PET-OMat-S (machine-learned potential) run on AlScInN3 in P3m1, neutral N vacancy (V_N) (next to 3 In and 3 Sc), 24-atom cell, μ_i = μ_i(pure element) finished: defect formation energy = 2.37 eV
PBE run on NiHfO3 in R-3 finished: elastic Debye temperature = 415.8 K
PBEsol+D3 run on B2 rubidium iodide finished: energy of formation = -1.95 eV/atom; vs observed: RbI (Fm-3m): formation enthalpy -330 kJ/mol (298 K, thermochemical table)
vdW-DF-cx run on NiO in Fm-3m, (001) surface, 8.4 Å film (remark: not the ground state) finished: calculated band gap = 0.00 eV; vs observed: bulk NiO (rocksalt, Fm-3m): band gap 3.8 eV (reflectance)